[LDA] cubic diamond (carbon), -2% uniaxial strain parallel to [001] (remark: without LO-TO splitting): highest-frequency Γ mode without LO–TO splitting = 1354 cm-1 [experiment: unstrained C (diamond, Fd-3m): highest zone-centre phonon = 1333 cm⁻¹ (single crystal, confocal micro-Raman)]
[GGA-PBEsol] ordered LiBeAs0.5Sb0.5 in P-6m2, no. 187: formation enthalpy = -0.26 eV atom⁻¹